DD-RSH-CAM run on NaSrSbCl6 (space group P312), with the lattice vectors of NaCaSbCl6 finished: theoretical band gap = 5.3 eV
GFN1-xTB (tight binding) run on wurtzite indium arsenide (space group P6_3mc), ε_biax = +1.6% in the (10-10) plane finished: volume = 29 Å³ per atom [experiment: unstrained InAs (F-43m): volume = 27.79 Å³/atom (diffraction)]
PET-OMat-S (machine-learned potential) run on rhombohedral bismuth, -1.5% uniaxial deformation along [11-20] finished: energy relative to the unstrained cell = 1.043 meV/atom, uniaxial stress, positive in tension = -0.605 GPa
r2SCAN+D3(BJ) run on GeSn3S6Te2 (space group P3m1) finished: energy of formation = -0.3 eV per atom